DFT results

CoGaAl (I4/mmm, No. 139) was studied in r2SCAN meta-GGA, where its magnetic moment equals 0.00 μB per atom.
MnFeGe2 (C2/m, No. 12) was studied in r2SCAN meta-GGA, where its magnetic moment equals 0.00 μB per atom.
Within PBEsol+DMFT at 600 K, Cu7In6TiO14 (R-3, No. 148) (double counting: following, bands: pbesol, kelvin: 600) is found to have a magnetic ions' share of the states at the poorer edge of the gap by DMFT, taken as 0 if there is no gap or a wide band sets it of 0.00 %.
Within r2SCAN meta-GGA, CoNi2Ge2 (Pmma) (remark: the magnetic order is undecided) is found to have a largest atomic moment of 0.27 μB, a magnetisation of 0.00 T, a size of the spin polarisation at Fermi level of 0.00 % and a lead of parallel spins over the best other order of -2 meV per magnetic atom.
CaMn2F6 (I4/mmm, No. 139) was studied in r²SCAN+U, where its formation energy equals -3.36 eV per atom.
AlWO4 (C2/m, No. 12) was studied in r²SCAN+U, where its magnetic moment equals 0.00 μB per atom.
BiHfTaO6 (Pna2_1, No. 33) was studied in HSE06 hybrid DFT, where its computed least direct gap equals 5.03 eV, its density equals 9.22 g/cm³ and its energy above competing phases equals 32 meV/atom.
Within r²SCAN+rVV10, Au2SbI (P3, No. 143) is found to have a magnetic moment of 0.00 μB per atom.
Within r2SCAN meta-GGA, V2Mn (I4/mmm, No. 139) (remark: the magnetic order is undecided) is found to have a largest atomic moment of 1.21 μB, a magnetisation of 0.00 T, a size of the spin polarisation at Fermi level of 0.00 % and a lead of parallel spins over the best other order of -2 meV per magnetic atom.
La3MoO6 (P-1, No. 2) was studied in r2SCAN meta-GGA, where its density equals 5.90 g/cm³ and its cohesive energy equals 6.56 eV/atom.
Within r2SCAN meta-GGA, Zr2Ge (Fddd, No. 70) is found to have a magnetic moment of 0.00 μB per atom.
Within r2SCAN meta-GGA, FeCo2Al4 (R-3m, No. 166) is found to have a density of 5.15 g/cm³, a cohesive energy of 4.40 eV/atom and a states at Fermi level of 0.488 per eV per atom.
Zn2SnO3(CO3) (P21/m) was studied in r²SCAN+rVV10, where its computed least direct gap equals 2.68 eV.
TiMoSi2 (Pmc2_1, No. 26) was studied in r2SCAN meta-GGA, where its density equals 5.82 g/cm³, its energy above competing phases equals 79 meV/atom, its cohesive energy equals 5.48 eV/atom and its states at Fermi level equals 0.32 per eV per atom.
Within the RPA on the spins' coupling (on r²SCAN+U's orbitals), potassium ferrite (KFeO2) (P2_12_12_1, No. 19) is found to have a lead of parallel spins by the RPA of -311 meV per magnetic atom and a coupling across one anion by the RPA of -77.8 meV.
When K3BiO4 (P-1) is measured, the volume is 18.71 Å³/atom (diffraction). Within r2SCAN meta-GGA, K3BiO4 (P2/c, No. 13) is found to have a volume of 17.3 Å³ per atom.